Measurements on AuNb3 (Pm-3n) find a volume of 17.66 Å³/atom (diffraction). According to MS2, A15 AuNb3 has a volume per atom of 17.5 Å³ per atom. In experiments on AlN (P63mc), the band gap is 6.2 eV (2H, 300 K). According to r2SCANh, w-aluminum nitride has a calculated energy band gap of 5.67 eV.